DFT (r2SCAN) predicts that Pd₇Au₂O₁₀ in #2 has a calculated band-gap energy of 0.00 eV.

DFT (r2SCAN) predicts that CeBiNSe₂ in #129 has a density of 7.11 g/cm3, an energy relative to competing phases of 50 meV atom⁻¹ and a cohesive energy of 4.36 eV atom⁻¹.

r2SCAN+rVV10 gives Cu₃HfTe₃I in #160 a V/N of 27.0 Å³/atom.

r2SCAN+rVV10 gives Bi2SeS2 in Pnma a bulk modulus K of 30 GPa.

phonons alone in r2SCAN, at 300 K predicts that TiNbB₄ in #191 has an electronic mean free path ℓ at T = 300 K calculated with r²SCAN of 16.0 nm.

DFT (r2SCAN) gives Mg₄RhPd in #123 a density of 4.89 g/cm3, an energy relative to competing phases of 8 meV atom⁻¹, a cohesive energy of 3.20 eV atom⁻¹ and a D(EF) of 0.32 per eV per atom.

HSE06+D3 gives Cu₂VTe₂ in #122 an E_f of -0.34 eV atom⁻¹.

r2SCAN+rVV10 gives K₈Ag₄InAl₃As₈ in #16 a magnetization M of 0.00 Bohr magnetons per atom.

r2SCANh gives IrTa3O9 in P6322 (remark: without LO-TO splitting) a highest phonon wavenumber at q = 0 (without LO–TO splitting) of 1004 cm-1.

Meep, on r2SCAN with the gap of G0W0 from r2SCAN predicts that Bi₆O₆TeCl₄ in #139 (gap: G0W0, wavelength: 248, period: 100, width: 30, height: 150) has a wire-grid PER at 248 nm of 42.3 dB and a transmission of the wire grid at 248 nm of 38 %.

r2SCAN+rVV10 predicts that Zn₄P₂Te in #227 has a shear modulus of 39 GPa and a Young's modulus of elasticity of 98 GPa.

DFT (r2SCAN) gives a (101̄2)-oriented Ti₄GeB₄N surface in #194 a γ_surf of 2.64 J/m2.

DFT (r2SCAN) predicts that a (011̄2)-oriented SrTiO₃ surface in #161 (remark: may be polar) has a γ_surf of 1.27 J/m2.

DFT (r2SCAN) gives Cu₃Cd₂Zn in #194 a shear modulus of 49 GPa and a Young's modulus of elasticity of 128 GPa.

DFT (r2SCAN) gives MoGeAs in #8 an E_f of -0.17 eV atom⁻¹.

AMSET (r2SCAN's bands fitted to HSE06's, with spin-orbit coupling) predicts that LiNbO3-type ZnSnO3 in R3c (temperature: 300, bands: hse06, carriers: electrons, doping: 19) has an AMSET-calculated electron mobility μe at 300 K of 184 cm²/(V s), a μe (AMSET, 300 K, second-best axis) of 186 cm²/(V s), a polar optical phonon (POP) fraction of intrinsic electron scattering at 300 K of 94 %, a Fröhlich scattering rate for electrons in the pristine material at 300 K of 37.0 per ps, an electron drift mobility μ computed using AMSET at a carrier density of 10¹⁹ cm⁻³ and 300 K of 173 cm²/(V s) and an electron conductivity σn at 300 K (10¹⁹ electrons/cm³, AMSET) of 277 S/cm. As measured, ZnSnO3 (phase not stated) has an electron mobility of 15 cm²/(V s) (film, 1e+20 carriers per cm³, Hall mobility, approximate value).

hybrid DFT (HSE06) gives zincblende CdTe (temperature: 300) a phonon thermal conductivity along c at 300 K from Boltzmann transport calculations with the HSE06 hybrid functional of 6.83 W/m·K. In the lab, CdTe (F-43m) shows a thermal conductivity of 5.28 W/(m K) (295 K, photopyroelectric diffusivity and effusivity).

DFT (r2SCAN) predicts that W₆O₁₅N in #51 has an energy width ΔE of the transparent range above the lowest plasmon resonance of 1.07 eV, a hyperbolic bandwidth of 0.53 eV, a C* (CIE L*C*h) of 32, a color coordinate L* of 56, a CIE a* of 21 and a CIELAB b* of 24.

r2SCAN+rVV10 predicts that Ge5Te4Se in R3m has a V/N of 26.3 Å³/atom.

r2SCAN+U predicts that Tl₄TiSnO₆ in #31 has a calculated smallest direct gap of 1.89 eV and a calculated Eg^SOC of 1.76 eV.

r2SCAN+rVV10 predicts that a (101̄0)-oriented PbHfS₃ surface in #161 has a γ_surf of 0.70 J/m2.

DFT (r2SCAN) gives PbTi2SnO6 in R3m an E_f of -2.49 eV atom⁻¹.

DFT (r2SCAN) predicts that Nb2In2N in P63/mmc has a shear modulus of 62 GPa and a Young's modulus of elasticity of 160 GPa.

Boltzmann equation in r2SCAN+U predicts that CsCoMn₂O₆ in #193 (temperature: 300) has a mean fractional phonon linewidth ⟨Γ/ω⟩ at T = 300 K from r²SCAN+U of 0.7 % and a relative contribution of phonon coherences to the lattice thermal conductivity at 300 K (BTE, r2SCAN+U) of 1.33 %.

DFT (r2SCAN) predicts that Mn₂Co₄AlSn in #166 has a magnetization M of 1.18 Bohr magnetons per atom.

DFT (r2SCAN) gives Mg₃HgS₄ in #115 a V/N of 23.5 Å³/atom.

hybrid DFT (HSE06) gives Li₃Nb₃MoRu₄Ge₄ in #8 a calculated band-gap energy of 0.71 eV.

r2SCAN+rVV10 gives AlSiCN in #31 a V/N of 10.4 Å³/atom.

Meep, on r2SCAN+D4 predicts that TaW₆ in #166 has a wire-grid PER at 365 nm of 38.9 dB and a transmission of the wire grid at 365 nm of 64 %.

DFT (r2SCAN) gives a (010)-oriented K₄TaNb₃O₈F₈ surface in #13 a γ_surf of 0.41 J/m2.

DFT (r2SCAN) gives Cu₃In₂GaSe₆ in #5 a magnetization M of 0.00 Bohr magnetons per atom.

r2SCAN with the coupling to phonons gives Mo4BP3 in P63/mmc (spin-orbit: if heavy) a Sommerfeld coefficient γ (r2SCAN, SOC-corrected where applicable) of 12.02 mJ/(mol K²).